First-principles data

Compound  Space group  System  Functional  Remark  Result  lab value
BaThAt6  R-3  temperature: 300  Boltzmann equation in r2SCAN  -  mean width of the phonons, as a share of their frequency, at 300 K by the Boltzmann equation in r2SCAN 12.1 %  -
YAlTe3  I-4m2  -  DFT-HSE06  -  calculated least direct gap 0.33 eV  -
Co2RhPt2  P4/m  -  DFT-r2SCAN  -  net moment 1.14 μB per atom  -
Tl2YAuTe3  P21/m  -  r2SCAN+rVV10  -  volume 31.3 Å³ per atom  -
Cu2BrCl  P-4m2  -  r2SCAN+rVV10  -  energy of formation -0.44 eV per atom  -
YbScAs  I4/mmm  -  r2SCAN+rVV10  -  energy of formation -1.16 eV per atom  -
Cs2Ba3Sn12  P-31m  -  DFT-r2SCAN  -  net moment 0.00 μB per atom  -
BaCuSi2P3  P21/m  -  DFT-r2SCAN  -  net moment 0.00 μB per atom  -
AgPS3  C2/m  -  r2SCAN+D4  -  net moment 0.00 μB per atom  -
Rb2Pd  Fm-3m  -  DFT-PBE  -  calculated least direct gap 0.90 eV  -
BaMnAs2  Imm2  -  DFT-r2SCAN  -  energy of formation -0.97 eV per atom  -
GeO2 (germania)  I213  -  DFT-r2SCAN  -  energy of formation -1.65 eV per atom  GeO2 (phase not stated): formation enthalpy = -536.8 kJ/mol (298 K)
K3Er2Sb3  Cmcm  -  DFT-HSE06  4f levels left out  calculated band gap 1.15 eV  -
AgBaSeF  P4/nmm  -  DFT-HSE06  -  calculated least direct gap 2.27 eV  -
LiCrPb6S2  Cm  -  DFT-PBEsol  -  energy of formation -0.37 eV per atom  -
LaCr12B6  C2/m  -  DFT-r2SCAN  -  density 6.69 g/cm³; energy above competing phases 236 meV/atom; cohesive energy 4.40 eV/atom; states at Fermi level 0.61 per eV per atom  -
Sr2PdH4  Pnma  -  r2SCANh  -  energy of formation -0.67 eV per atom  -
Li3Fe3Te2O12  P1  -  DFT-r2SCAN  -  gain of a non-collinear order over the lowest collinear one 0.0 meV per magnetic atom; gain of a non-collinear order with the crystal held 0.0 meV per magnetic atom; gain of a non-coplanar order over the lowest flat or collinear one 0.0 meV per magnetic atom; gain of the lowest order found, collinear or not, over the try's own 0.0 meV per magnetic atom; net moment per magnetic atom with spins free to turn 1.67 μB; magnetisation with spins free to turn 0.28 T  -
Fe7Ge4O16  P2/m  -  r2SCAN+U  -  energy of formation -1.72 eV per atom  -
KAgLa2Se4  Imma  -  DFT-r2SCAN  -  volume 29.5 Å³ per atom  -
KCuF4  C2/m  -  DFT-r2SCAN  -  density 3.44 g/cm³; cohesive energy 3.58 eV/atom  -
K4PdSe5  Pmma  -  r2SCAN+rVV10  -  energy of formation -0.98 eV per atom  -
HgCdTe2  R3m  -  r2SCAN+rVV10  -  shear modulus 13 GPa; Young's modulus 36 GPa  -
fct iron platinum  -  -  DFT-PBE  -  net moment 1.65 μB per atom  net moment = 1.7 μB/atom